DFT results

r2SCAN+rVV10 gives lead mercury protactinium bromide (PbHgPaBr6) (No. 163) a V/N of 40.1 Å^3/atom. r²SCAN predicts that uranium iron phosphide (UFe2P2) (No. 139) has a V/N of 14.2 Å^3/atom. Measurements on Rb2MnF6 (Fm-3m) find a volume of 16.64 Å³/atom (diffraction). r2SCAN+U gives rubidium manganese fluoride (Rb2MnF6) (No. 225) a V/N of 16.9 Å^3/atom. r2SCAN+U gives iron titanium oxide (Fe9Ti3O16) (No. 2) a V/N of 11.1 Å^3/atom. r²SCAN gives the Ba-In-Bi compound Ba2In15Bi2 (No. 166) a V/N of 29.3 Å^3/atom. In experiments on K5Te3 (I4/m), the volume is 37.56 Å³/atom (diffraction). r2SCAN+rVV10 predicts that potassium telluride (K5Te3) (No. 87) has a V/N of 37.0 Å^3/atom. r2SCAN+U+rVV10 predicts that magnesium vanadium bromide (Mg2VBr6) (No. 12) has a V/N of 26.3 Å^3/atom. r²SCAN predicts that cerium gadolinium sulfide (CeGd3S6) (No. 11) has a V/N of 24.5 Å^3/atom. r²SCAN predicts that calcium silver selenide (CaAg2Se2) (No. 164) has a V/N of 23.1 Å^3/atom. r2SCAN+rVV10 gives cesium lanthanum cerium selenide (Cs3La2CeSe6) (No. 12) a V/N of 35.5 Å^3/atom. r²SCAN predicts that scandium cobalt telluride (Sc4CoTe) (No. 11) has a V/N of 21.3 Å^3/atom. r²SCAN gives barium nickel antimonide (BaNi2Sb2) (No. 11) a V/N of 22.0 Å^3/atom.